Calculated properties

Pd₂Si (palladium silicide) (P6̄2m, no. 189), rhenium substituting for silicon (site 2 of 2), x_Re = 5.56%; mBEEF; mean density of states in a window of roughly ±0.4 eV centred on E_F: 0.252 states/eV per atom
scheelite-type barium tungstate, silver substituting for tungsten, 1 in every 8 substituted; AM05 (remark: doubtful: it includes the strain energy of another functional's geometry); substitution energy E_sub: 13.9 eV
Mg2BN2Br, (010) film, about 10 Å thick, with Al for the outermost B; GGA-PBEsol; calculated band gap: 1.8 eV
Hf₂ZrNbS₈ (Pm, no. 6), freestanding sheet, 1L; r2SCAN+rVV10+SOC; ΔH_f: -1.6 eV atom⁻¹
Zr₂Ge (I4/mcm, no. 140); HSE (remark: doubtful: it includes the strain energy of another functional's geometry); ΔH_f: -0.8 eV atom⁻¹
PtPd2Ni5Ge8 (Pm); r²SCAN; mean density of states in a window of roughly ±0.4 eV centred on E_F: 0.300 states/eV per atom
GaAl₅As₃Sb₃ (Pm, no. 6), neutral vacant antimony site (site 3 of 3), 24-site supercell; WC (remark: doubtful); cell spin magnetic moment: 0.328 μ_B; largest local magnetic moment (spin contribution): 0.025 μ_B
LaAu₂GaSi (100) (P4/nmm, no. 129), 10.8 Å thick film; r2SCAN+D3(BJ); E_surf: 1.5 J/m²
NbMo₂Pt₄Al₄ (Cm, no. 8), neutral vacant molybdenum site (next to 6 Al and 6 Pt), 33-atom cell, chemical potentials of the pure elements; DFT-LDA (remark: doubtful: it includes the strain energy of another functional's geometry); defect formation enthalpy ΔH_f: 0.7 eV
In3GaAl2P6 (Cm), neutral P vacancy (site 6 of 6), 36-atom cell, from the pure elements; r²SCAN; defect formation enthalpy ΔH_f: 3.1 eV
LaIr2GaGe (P4/nmm), (100) surface, 6.3 Å film; HISS; mean density of states in a window of roughly ±0.2 eV centred on E_F: 0.422 states/eV per atom
TlCuHfS3 (Cmcm), P substituting for S (3-fold site), 1 in 18; HSE (remark: doubtful: it includes the strain energy of another functional's geometry); substitution energy E_sub: 2.6 eV
Ni₃Te₂Se₄ (010) (C2/m, no. 12), 5.5 Å thick film; HSE03; workfunction: 5.0 eV
ErPt (Pnma); r²SCAN; mean density of states in a window of roughly ±0.2 eV centred on E_F: 1.563 states/eV per atom; degree of spin polarisation around E_F: -67.10 %; largest local magnetic moment (spin contribution): 2.835 μ_B; vs experiment: ordered moment = 8.1 μB (polycrystal, for Er, 4.2 K, neutron diffraction)
AgF₃ (silver trifluoride) (Im3̄, no. 204), chlorine substituting for fluorine, 1 in every 24 substituted; SevenNet-0 (machine-learned potential) (remark: doubtful); substitution energy E_sub: 1.2 eV
MgBe₂Zn₂S₅ (112̄0) (R3m, no. 160), 7.3 Å thick film; r²SCAN; calculated min. direct gap: 3.632 eV